Simulation summary

## Mn2O6TiZn [R3], (0001) biaxial strain, ε = +1.5%
PBEsol+DMFT results
maximum PM-phase persistent d-shell moment: 4.791 μ_B
max. instantaneous d moment: 4.812 μ_B

## B20 GeRu [P2_13], -0.75% strain applied along the [001] axis
r²SCAN0 results
remark: doubtful
calculated band gap Eg: 1.36 eV
expt.: unstrained GeRu (B20 cubic, P213): band gap = 0.15 eV (ceramic, electrical resistivity)

## CuGaNi2 [P4/mmm]
WC results
remark: without LO-TO splitting
highest phonon wavenumber at q = 0 (without LO–TO splitting): 304 1/cm

## HfNi8 [I4/mmm]
hybrid DFT (HSE06) results
net spin moment: 0.48 μB per atom

## LaO4W [C2/c]
DFT (PBEsol) results
V/N: 13.4 Å³/atom

## silicon-III, +1.5% strain applied along the [110] axis
DFT (r2SCAN) results
strain energy: 2.203 meV atom⁻¹
axial stress under uniaxial loading (tensile positive): 2.577 GPa

## AuFeZr2 [Pmc2_1]
hybrid DFT (HSE06) results
V/N: 18.3 Å³/atom

## Ge2Hf3Nb3Si [P-62m]
rSCAN results
mean density of states in a window of roughly ±0.2 eV centred on EF: 0.502 states/eV per atom